Calculated properties

formula & space group & system & method & remark & result & experiment \\
\hline
C8H6AgN3 & #14 & - & r²SCAN+rVV10 & - & hole band mass in a direction inclined at 14° to [001] 1.7 m₀; hole effective mass at 14° from the normal to the bc plane 1.8 m₀; b-axis hole mass mh,b 4.2 m₀ & - \\
CdGa2SiO6 & #15 & - & r2SCAN & - & theoretical energy band gap 2.88 eV & - \\
germanium(II) bromide (GeBr2) & #64 & - & r²SCAN+rVV10 & - & average volume of germanium atoms by Bader partitioning 17.5 Å^3; average volume of bromine atoms by Bader partitioning 35.6 Å^3 & - \\
KGaSn2F8 & P-1 & - & r2SCAN & - & electron effective mass at 5° from the normal to the ac plane 0.59 m₀; me* at 10° from a 0.92 m₀; effective mass of electrons at an angle of 16° to [10−1] 2.4 m₀ & - \\
NiGaO3 & #2 & - & r²SCAN+U & - & principal EFG component Vzz at the Ni site -5.11 ×10²¹ V/m²; EFG asymmetry parameter η at the Ni site 0.15; magnitude of the Ni quadrupole coupling constant 20.0 MHz; highest pure quadrupole resonance frequency of nickel 10.0 MHz; principal EFG component Vzz at the Ga site 3.37 ×10²¹ V/m²; EFG asymmetry parameter η at the Ga site 0.90 & - \\
beta-salt of tartar & - & - & r2SCAN & - & volume per atom 15.5 A^3/atom & K2CO3 (P21/c): volume = 15.66 Å³/atom (diffraction) \\
MgPd2In & #123 & - & r2SCAN & - & bare conduction-electron plasma energy Ep 7.43 eV; lowest plasmon frequency 11.82 eV; plasmonic quality factor −ε1/ε2 at 633 nm 2.0; solar absorptance αs (opaque) 25 %; T_lum (film thickness 10 nm) 58 %; hyperbolic window width 0.00 eV & - \\
Y5Au4Ga & #123 & - & r2SCAN & - & ε2^inter(3 eV) 8.5; ε2^inter(5 eV) 6.0 & - \\
Cs2NiAtO6 & #12 & - & r²SCAN+U & - & theoretical Eg (direct) 1.40 eV; theoretical electronic band gap Eg with SOC included 1.38 eV & - \\
Li4AlRuO6 & C2 & 99Ru Mössbauer spectrum & r2SCAN & - & Ru IS vs. Ru metal 0.08 mm/s; signed quadrupole coupling constant (QCC) of Ru 0.15 mm/s; principal EFG component Vzz at the Ru site 1.92 ×10²¹ V/m²; EFG asymmetry parameter η at the Ru site 0.36 & - \\
Zr3Ir4 & #148 & - & r2SCAN & - & intraband plasma frequency 2.88 eV; root mean square (RMS) electron velocity on the Fermi surface 2.89 ×10⁵ m/s; ρ0λ product 18.3 ×10⁻¹⁶ Ω m²; ωp,min 2.74 eV; largest principal plasma frequency 3.14 eV; ρλ product along the best axis 16.5 ×10⁻¹⁶ Ω m² & - \\
La2MgPd4P3 & #115 & - & r2SCAN & - & ε2^inter(0.5 eV) 49; ε2^inter(0.75 eV) 37; ε2^inter(1 eV) 22; ε2^inter(1.25 eV) 14; ε2^inter(1.5 eV) 13; ε2^inter(2 eV) 13 & - \\
La3CuSn3 & #12 & - & r2SCAN & - & La 5d PDOS per atom integrated over occupied states 2.2; occupied La 5d band center relative to the Fermi level -1.77 eV; La 4f PDOS per atom integrated over occupied states 0.1; occupied La 4f band center relative to the Fermi level -1.43 eV; Cu 3d PDOS per atom integrated over occupied states 9.7; occupied Cu 3d band center relative to the Fermi level -3.05 eV & - \\
Bi2Ge2O7 & C2/m & - & r2SCAN & elastically unstable & density ρ 6.91 g/cm^3 & - \\
ScZn3 & P63/mmc & - & r2SCAN & - & ε2^inter(0.5 eV) 102; ε2^inter(0.75 eV) 77; ε2^inter(1 eV) 52; ε2^inter(1.25 eV) 31; ε2^inter(1.5 eV) 20; ε2^inter(2 eV) 15 & - \\
Y2CoIrAl4 & #38 & - & r2SCAN & - & bulk elastic modulus 100 GPa & - \\